Calculations on Sc2Ge [Pnma] with DFT (r2SCAN) yield a volumetric mass density of 4.46 g/cm3, a decomposition energy ΔEd (compound minus competing phases) of 81 meV/atom, an E_coh per atom of 4.71 eV atom⁻¹ and a DOS(EF) of 0.42 per eV per atom.
With hybrid DFT (HSE06), we obtain for monoclinic Tl3YS3 [P21/m] a formation energy of -1.12 eV atom⁻¹.
Calculations on cubic perovskite SrMnO3 with DFT (r2SCAN) yield an average volume per atom of 10.9 A^3/atom. Experiment gives SrMnO3 (P63/mmc) a volume of 11.64 Å³/atom (diffraction).
With DFT (PBEsol), we obtain for rhombohedral CoNiSi4 [R-3m] a formation energy of -0.56 eV atom⁻¹.